First-principles data

## ZnCs2Cl3F2 [Amm2]
r2SCAN meta-GGA results
volume per atom: 27.3 A^3/atom

## BiScO3 [Pm-3m]
r2SCAN meta-GGA results
volume per atom: 13.2 A^3/atom
observed: BiScO3 (C2): volume 13.73 Å³/atom (diffraction)

## CdHf3C2 [P63/mmc], (11-20) in-plane biaxial strain of +0.8%
DFT (PBEsol) results
volume per atom: 15.7 A^3/atom

## SbPOCl8 [Pnma]
rev-vdW-DF2 results
volume per atom: 26.5 A^3/atom
observed: volume 26.86 Å³/atom (diffraction)

## CdPb4S3Se2 [R3m]
DFT (PBEsol) results
volume per atom: 25.5 A^3/atom

## Bi2PbS4 [R-3m], (0001) in-plane biaxial strain of -2%
r²SCAN+rVV10 results
volume per atom: 25.7 A^3/atom
observed: unstrained Bi2PbS4 (Pnma): volume 25.03 Å³/atom (diffraction)

## Al4AgCo2Ir [C2]
DFT (PBEsol) results
volume per atom: 12.9 A^3/atom

## Sr2TeCl2 [R-3m]
rev-vdW-DF2 results
volume per atom: 33.5 A^3/atom

## In5AgLa [P4/mmm], (001) in-plane biaxial strain of -2.25%
r2SCAN meta-GGA results
volume per atom: 25.3 A^3/atom

## MnBr3 [R-3], collinear AFM, moments changing sign from one (10-10) plane to the next
r²SCAN+rVV10 results
volume per atom: 27.3 A^3/atom

## Mo4WCr7V2Ta2 [I-42m]
DFT (PBEsol) results
volume per atom: 13.6 A^3/atom

## AuSi4Sb2 [C2/m]
DFT (PBEsol) results
volume per atom: 21.1 A^3/atom

## SnGaPt6 [Fm-3m], at 12 gigapascals
PET-MAD-S 1.6 (machine-learned potential) results
volume per atom: 14.8 A^3/atom

## Ni3Pd2Fe2 [C2/m], (001) in-plane biaxial strain of +0.8%
PET-OMat-S (machine-learned potential) results
volume per atom: 12.1 A^3/atom

## Sn2RbCsO3 [R-3m]
r²SCAN-L results
volume per atom: 25.0 A^3/atom

## Ni2GeSi [Pmc21], +1.6% uniaxial strain along [100]
PET-OMat-S (machine-learned potential) results
volume per atom: 12.9 A^3/atom